Within r2SCAN, intermetallic Ag₃Cu₃Sn₂ (Pmm2, No. 25) is found to have a V/N of 16.6 Å^3/atom.
Li2CaSiO4 (P3121) was studied in revTPSS (remark: doubtful: it includes the strain energy of another functional's geometry), where its enthalpy of formation equals -2.73 eV atom⁻¹.
ordered Mg₀.₂Zn₀.₈O (P6₃mc, No. 186) was studied in rigid-ion Morse (force field), where its VRH shear modulus G equals 37.28 GPa, its Young's modulus E in the Hill approximation equals 102.9 GPa, its energy relative to the P3m1 ordering with 20% unlike pairs equals -0.003 meV atom⁻¹, its Poisson's ratio (Voigt–Reuss–Hill average) equals 0.381, its isotropic aggregate VP equals 6.105 km s⁻¹ and its aggregate shear-wave velocity VS equals 2.681 km s⁻¹.
Within PBE, rock-salt LuTe (Fm-3m, No. 225) is found to have an enthalpy of formation of -1.08 eV atom⁻¹.
Within PBEsol, a sheet of GaTe (-1% biaxial strain in its plane) is found to have a lowest ω_opt(Γ) (< 0 if imaginary) of 43.07 cm-1.
Within SevenNet-0+D3(BJ) (machine-learned potential), scandium aluminum nitride (Sc₅AlN₆) (C2/m, No. 12) (-1% uniaxial strain along [100]) is found to have an E(ε) − E(0) of 1.039 meV atom⁻¹ and a uniaxial stress (tension positive) of -3.117 GPa.
Within PBE, Sr2In2AlPb (P3m1) (+3.6% uniaxial strain along [1-100], other dimensions held) is found to have an average nearest-neighbor distance of 3.133 Å, a shortest bond length from Pb to its first coordination sphere of 3.084 Å and a maximum first-shell bond length around lead of 3.484 Å.
ordered AlSe₀.₂₅S₀.₇₅ (Pm, No. 6) was studied in PBE+SOC (remark: doubtful: it includes the strain energy of another functional's geometry), where its enthalpy of formation equals -0.81 eV atom⁻¹.
zinc selenide (ZnSe) (P4/nmm, No. 129) (-3% biaxial strain in the (001) plane) was studied in PBE+D3(BJ) (remark: without LO-TO splitting), where its maximum zone-center phonon frequency (no LO-TO splitting) equals 253 cm-1. In experiments on unstrained ZnSe (zincblende, F-43m), the highest zone-centre phonon is 207 cm⁻¹ (Raman scattering).
Within r2SCAN+D3(BJ)-ATM, copper silver oxide (CuAg₃O₂) (R-3m, No. 166) is found to have a V/N of 16.4 Å^3/atom.
Cd2SeTe (P3m1) was studied in PBE, where its K0 equals 39 GPa.
hafnium cobalt nickel silicide (Hf₂CoNi₃Si₄) (C222, No. 21) (+1.5% biaxial strain in the (001) plane) was studied in rSCAN, where its total magnetic moment per atom equals 0.14 Bohr magnetons per atom.
Within SCAN, indium bromide (InBr) (Pm-3m, No. 221) is found to have a V/N of 31.4 Å^3/atom. When InBr (Cmcm) is measured, the volume is 32.67 Å³/atom (diffraction).
cobalt platinum silicide (Co₂Pt₃Si₁₀) (I4/mmm, No. 139) was studied in MACE-MPA-0 (machine-learned potential), where its single-crystal elastic constant C11 equals 181.1 GPa, its single-crystal elastic constant C12 equals 101.5 GPa, its single-crystal elastic constant C13 equals 138.3 GPa, its single-crystal elastic constant C33 equals 196.5 GPa and its single-crystal elastic constant C44 equals -12.96 GPa.
L12 Fe₃Pt (+2.4% biaxial strain in the (001) plane, other dimensions held) was studied in PBE, where its total magnetic moment per atom equals 2.14 Bohr magnetons per atom. Experiment gives unstrained Fe3Pt (Cu3Au type, Pm-3m) a saturation moment per atom of 2.24 μB (0 K, ordered state).
Within LDA, TiBi2S6 (Fdd2) (remark: doubtful: it relaxed to a cell whose proportions differ from the given one's by over 8%) is found to have a theoretical bandgap of 0.62 eV.
HfTiSi₂O₈ (I-4m2, No. 119) (-2.4% biaxial strain in the (001) plane) was studied in PBEsol, where its directional harmonic mean hole mass ⟨1/mh*⟩⁻¹ equals 1.767 m_0.
ordered InSb₀.₇₅P₀.₂₅ (P-43m, No. 215) was studied in LDA, where its V/N equals 31.4 Å^3/atom.
Within LDA, ordered SnS₀.₅Se₀.₅ (Amm2, No. 38) is found to have a V/N of 24.0 Å^3/atom.
BaYCu2O5 (P4/mmm) was studied in PBE, where its theoretical bandgap equals 0.00 eV.
InAl₃PAs₃ (Pm, No. 6) (-2.4% uniaxial strain along [001]) was studied in PET-OMat-S (machine-learned potential), where its E(ε) − E(0) equals 4.094 meV atom⁻¹ and its uniaxial stress (tension positive) equals -2.263 GPa.
Within HSE06@PBE, YLuAl2O6 (P-3m1) (+1.6% biaxial strain in the (10-10) plane) is found to have a theoretical bandgap of 5.17 eV.
A sheet of HfWSe4 was studied in PBE, where its average DOS within approximately ±0.2 eV of the Fermi level equals 0.537 states/eV per atom.
yttrium scandium aluminum nitride (YSc₄AlN₆) (Cm, No. 8) was studied in PBEsol (remark: doubtful: the gap is so narrow that the bands may be crossed or inverted), where its theoretical bandgap equals 0.14 eV.
Within r2SCAN+D3(BJ), yttrium scandium gallium nitride (YSc₂Ga₂N₅) (Imm2, No. 44) (-1.6% uniaxial strain along [001]) is found to have a theoretical bandgap of 1.30 eV.
aluminum gallium oxide (AlGaO₃) (R-3, No. 148) (+1.5% biaxial strain in the (0001) plane) was studied in HSE06@PBE, where its theoretical bandgap equals 5.48 eV. In experiments on AlGaO3 (alloy, R-3c), the band gap is 6.45 eV (film, XPS energy-loss onset).
A two-dimensional crystal of HfWS₂Se₂ was studied in PBE, where its average nearest-neighbor distance equals 2.509 Å, its separation of the outermost nuclei along the surface normal equals 3.327 Å, its length of lattice vector a equals 3.485 Å, its cell length b equals 6.030 Å and its ⟨d⟩ from the W site to its 6 NNs equals 2.541 Å.
Within PBE, calcium aluminum zirconium oxide (CaAl₂ZrO₆) (I-42m, No. 121) is found to have a density ρ of 4.646 g/cc, an average nearest-neighbor distance of 1.967 Å, a length of lattice vector a of 5.202 Å, a c-axis length of 7.429 Å and a ⟨d⟩ from the Ca site to its 20 NNs of 2.863 Å.
Within TPSS, cubic RbPbBr₃ (Pm-3m, No. 221) is found to have a V/N of 42.5 Å^3/atom.
SiGe₂P₄ (P2₁/m, No. 11) was studied in PET-OMAD-S (machine-learned potential), where its enthalpy of formation equals 0.18 eV atom⁻¹.
intermetallic MnFePt₂ (Pmmm, No. 47) (+0.8% uniaxial strain along [010]) was studied in PBE, where its average DOS within approximately ±0.4 eV of the Fermi level equals 0.642 states/eV per atom, its maximum local spin moment equals 3.575 μ_B, its E(ε) − E(0) equals 0.436 meV atom⁻¹ and its uniaxial stress (tension positive) equals 1.349 GPa.
CaZrO₂Se (P4/mmm, No. 123) was studied in PBEsol, where its density ρ equals 4.455 g/cc, its average nearest-neighbor distance equals 2.344 Å, its length of lattice vector a equals 4.085 Å, its c-axis length equals 5.410 Å and its ⟨d⟩ from the Ca site to its 12 NNs equals 3.223 Å.